Sc2TeS [R3m], -2% biaxial strain in the (11-20) plane by DFT-r2SCAN (remark: without LO-TO splitting) → ω_max(Γ) 358 cm⁻¹
hexagonal VInSe2 [P-6m2], +0.75% shear strain between [0001] and [1-100] by MACE-MPA-0 (machine-learned potential) (remark: without LO-TO splitting) → ω_max(Γ) 284 cm⁻¹
orthorhombic AlW3Nb4 [Pmmm] by MACE-MPA-0 (machine-learned potential) (remark: without LO-TO splitting) → ω_max(Γ) 308 cm⁻¹
hexagonal GaInHf4O2 [P-6m2] by DFT-HSE06 (remark: without LO-TO splitting) → ω_max(Γ) 456 cm⁻¹
cubic AuNiMg2 [Fm-3m] by DFT-PBEsol (remark: without LO-TO splitting) → ω_max(Γ) 296 cm⁻¹
tetragonal CdMgSSe [P4/mmm] by DFT (LDA) (remark: without LO-TO splitting) → ω_max(Γ) 238 cm⁻¹
zinc-blende GaAs, +3.6% uniaxial strain along [111], other dimensions held by PET-OMat-S+D3(BJ) (machine-learned potential) (remark: without LO-TO splitting) → ω_max(Γ) 255 cm⁻¹; vs experimental value: unstrained GaAs (F-43m): highest zone-centre phonon = 269.1 cm⁻¹ (polycrystal, 295 K, micro-Raman)
orthorhombic B3N2P [C222], at 1.5 GPa by DFT-r2SCAN (remark: without LO-TO splitting) → ω_max(Γ) 1125 cm⁻¹
P4Se3 [R-3m] by rVV10 (remark: without LO-TO splitting) → ω_max(Γ) 410 cm⁻¹
orthorhombic Pt2CsFr3H4 [Amm2] by DFT-HSE06 (remark: without LO-TO splitting) → ω_max(Γ) 1957 cm⁻¹
rhombohedral AgMnF6 [R-3] by DFT-r2SCAN (remark: without LO-TO splitting) → ω_max(Γ) 599 cm⁻¹
Pt2Ag5 [C2/m] by PET-OMat-S (machine-learned potential) (remark: without LO-TO splitting) → ω_max(Γ) 162 cm⁻¹
rhombohedral Al2AgBa [R-3m] by DFT-PBEsol (remark: without LO-TO splitting) → ω_max(Γ) 279 cm⁻¹
tetragonal InAgGeSe4 [I-4], +1% uniaxial strain along [001] by DFT-HSE06 (remark: without LO-TO splitting) → ω_max(Γ) 281 cm⁻¹
orthorhombic AlV2 [Cmcm] by PET-OMat-S (machine-learned potential) (remark: without LO-TO splitting) → ω_max(Γ) 377 cm⁻¹
orthorhombic ScKRbF5 [Pmmm] by DFT-r2SCAN (remark: without LO-TO splitting) → ω_max(Γ) 541 cm⁻¹
GaAl3SeTe5 [Pm], on the lattice of GaSb3SeTe5 by rVV10 (remark: without LO-TO splitting) → ω_max(Γ) 380 cm⁻¹
Zn6TiO8 [Fm-3m], -1.5% uniaxial strain along [111] by DFT-PBEsol (remark: without LO-TO splitting) → ω_max(Γ) 612 cm⁻¹
LaZrNi4Ga2 [P-6m2] by MACE-MPA-0 (machine-learned potential) (remark: without LO-TO splitting) → ω_max(Γ) 226 cm⁻¹
tetragonal GaNaFr2Cl5F [I4mm] by r2SCAN+D3(BJ)-ATM (remark: without LO-TO splitting) → ω_max(Γ) 455 cm⁻¹
trigonal Pd3Mg2Sb [P-3m1], -2.4% biaxial strain in the (0001) plane by DFT-r2SCAN (remark: without LO-TO splitting) → ω_max(Γ) 280 cm⁻¹
orthorhombic AlGa5N4Sb2 [Pmm2] by MACE-MPA-0 (machine-learned potential) (remark: without LO-TO splitting) → ω_max(Γ) 557 cm⁻¹
tetragonal Ni2WTi3 [P4/mmm] by MACE-MPA-0 (machine-learned potential) (remark: without LO-TO splitting) → ω_max(Γ) 261 cm⁻¹
orthorhombic CoSi [Immm], +1.12% shear strain between [010] and [001] by MACE-MPA-0 (machine-learned potential) (remark: without LO-TO splitting) → ω_max(Γ) 420 cm⁻¹; vs experimental value: unstrained CoSi (P213): highest zone-centre phonon = 420 cm⁻¹ (single crystal, infrared reflectivity)